Simulation summary

zinc sulfide (P6₃mc, No. 186), P = 5 GPa; r2SCAN; average volume per atom 18.5 Å³/atom [expt.: ZnS (16-layer polytype, P63mc) at ambient pressure: volume 19.78 Å³/atom (diffraction)]
BiPd₂Te (P6̄m2, No. 187); MACE-MPA-0 (machine-learned potential); isotropic shear modulus μ (Hill approximation) 22.78 GPa; Hill-averaged Young's modulus 62.53 GPa; c11 110.0 GPa; c12 74.43 GPa; c13 60.79 GPa; c33 124.1 GPa
Cd2Mg2Se3Te (P3m1); r2SCAN; formation enthalpy -1.03 eV atom⁻¹
ordered Rb₂MgSn₀.₅Si₀.₅ (Amm2, No. 38); HSE06; theoretical smallest valence-to-conduction band gap at the same k-point 0.661 eV; direction-averaged hole mass mh (harmonic mean) 1.213 m_e
AlCo₃Pt (Imm2, No. 44), using the PtCu₃Al cell parameters; HSE06; electronic density of states near the Fermi level (within about 0.2 eV) 0.248 states/eV per atom; spin polarisation near the Fermi level -1.39 %; maximum site-projected spin moment 2.345 μB
Pt₃MoS₈ (C2/m, No. 12); HSE06 (remark: not the ground state); net magnetic moment μ 0.17 μB/atom
SnInAu₂ (Pmmn, No. 59), geometry optimized from Pmmn; LDA; theoretical bandgap 0.00 eV
TiNb2Si2 (P4/mbm); TPSS (remark: doubtful: it includes the strain energy of another functional's geometry); formation enthalpy -0.82 eV atom⁻¹
Al₆NiPtTi₄ (Imm2, No. 44); optB88-vdW (remark: doubtful: it includes the strain energy of another functional's geometry); formation enthalpy -0.55 eV atom⁻¹
PbGe9 (I-4m2); PBEsol; average volume per atom 24.4 Å³/atom
Nb₂Ca₃O₈ (R3̄m, No. 166); r2SCAN; formation enthalpy -3.15 eV atom⁻¹
Co6Cu3AlIn2 (C2/m); r2SCAN (remark: doubtful); formation enthalpy 0.07 eV atom⁻¹